{"compound": "C12H12BBrCdN8", "space_group": "P4/n", "method": "hybrid DFT (HSE06)", "calculated smallest direct band-gap energy E_g,dir [eV]": 5.61, "calculated E_g^SOC [eV]": 5.51}
{"compound": "Pu2CrK3S6", "space_group": "C2/m", "method": "hybrid DFT (HSE06)", "calculated smallest direct band-gap energy E_g,dir [eV]": 1.65}
{"compound": "CrAcSrO4", "space_group": "I4mm", "method": "hybrid DFT (HSE06)", "calculated smallest direct band-gap energy E_g,dir [eV]": 4.04, "calculated E_g^SOC [eV]": 3.91}
{"compound": "Pu2MgRb2S6", "space_group": "C2/m", "method": "hybrid DFT (HSE06)", "calculated smallest direct band-gap energy E_g,dir [eV]": 1.83}
{"compound": "TcK2Br2Cl4", "space_group": "C2/m", "method": "hybrid DFT (HSE06)", "calculated smallest direct band-gap energy E_g,dir [eV]": 3.14}
{"compound": "SrMo2O12P2", "space_group": "P2_1/c", "method": "hybrid DFT (HSE06)", "calculated smallest direct band-gap energy E_g,dir [eV]": 4.24, "calculated E_g^SOC [eV]": 4.18}
{"compound": "Fe4P6ON12", "space_group": "I-43m", "method": "hybrid DFT (HSE06)", "calculated smallest direct band-gap energy E_g,dir [eV]": 3.64}
{"compound": "CeCm(PO4)2", "space_group": "I-4m2", "method": "hybrid DFT (HSE06)", "calculated smallest direct band-gap energy E_g,dir [eV]": 4.56}
{"compound": "Ba3Y2H2O5", "space_group": "Imm2", "method": "hybrid DFT (HSE06)", "calculated smallest direct band-gap energy E_g,dir [eV]": 5.14, "calculated E_g^SOC [eV]": 4.79}
{"compound": "ordered K1.5Li0.5ZnF4", "space_group": "P-3m1", "method": "hybrid DFT (HSE06)", "calculated smallest direct band-gap energy E_g,dir [eV]": 7.16, "calculated E_g^SOC [eV]": 7.15}
{"compound": "MgSr2BaSi2O8", "space_group": "P-3m1", "method": "GW (G0W0 from r²SCAN)", "calculated smallest direct band-gap energy E_g,dir [eV]": 8.04, "Z_VBM": 0.79, "quasi-particle pole strength at the conduction band bottom": 0.86, "calculated E_g^SOC [eV]": 7.85, "calculated smallest direct gap including spin–orbit coupling (SOC) [eV]": 8.04}
{"compound": "ordered Bi2Te1.5S1.5", "space_group": "R3m", "measured": "Bi2Te1.5S1.5 (alloy, R-3m): band gap 0.2 eV (ARPES at 10-80 K)", "method": "GW (G0W0 from r²SCAN)", "calculated smallest direct band-gap energy E_g,dir [eV]": 0.77, "Z_VBM": 0.76, "quasi-particle pole strength at the conduction band bottom": 0.78}